| formula | space group | case | functional | ionization potential (IP) [eV] | experiment |
|---|---|---|---|---|---|
| sphalerite-type cadmium telluride (110) | - | 6.9 Å film | PBE+D3 | 5.21 | ionisation energy = 5.78 eV ((110) face) |
| HfSnO<sub>4</sub> (110) | I4<sub>1</sub>md | 4.8 Å film | HSE06@PBE | 9.00 | - |
| HfZr3Se8 | P-3m1 | sheet, 2 layers | PBE+D3(BJ) | 5.49 | - |
| orthorhombic germanium monosulfide | - | free-standing 2D crystal, 1 layer | HSE06@PBE | 5.31 | GeS (orthorhombic (GeS-type, Pnma)): ionisation energy = 5.7 eV (photoemission) |